Simulation summary

When MoReS$_{4}$ (No. 187) is calculated with r2SCAN+rVV10, the volume per atom is 18.0 Å^3/atom.

We ran r2SCAN meta-GGA on AgTlTe$_{2}$ (No. 119) and found that its volume per atom is 30.0 Å^3/atom. In the lab, it shows a volume of 29.23 Å³/atom (diffraction).

We ran PET-OMat-S (machine-learned potential) on hexagonal NiSe (pressurized to 7.5 GPa) and found that its volume per atom is 14.5 Å^3/atom. When NiSe (P63/mmc) at ambient pressure is measured, the volume is 15.51 Å³/atom (diffraction).

When hexagonal-diamond Ge (P63/mmc) is calculated with GFN1-xTB (tight binding), the volume per atom is 24.3 Å^3/atom. Experimentally, Ge (Fd-3m) has a volume of 22.63 Å³/atom (298 K, diffraction).

We ran DFT (PBE) on Ir$_{3}$CuAl$_{12}$ (No. 25) (pressurized to 5 GPa) and found that its volume per atom is 15.0 Å^3/atom.

We ran r2SCAN+D3(BJ) on zinc-blende AlP (F-43m) (at 6 GPa) and found that its volume per atom is 19.2 Å^3/atom.

When InGaAl6N8 (Pm) (-2.4% uniaxial strain along [010]) is calculated with PET-MAD-S 1.6 (machine-learned potential), the volume per atom is 11.0 Å^3/atom.

When Cu$_{2}$GaBTe$_{4}$ (No. 82) is calculated with PET-OMAD-S (machine-learned potential), the volume per atom is 24.1 Å^3/atom.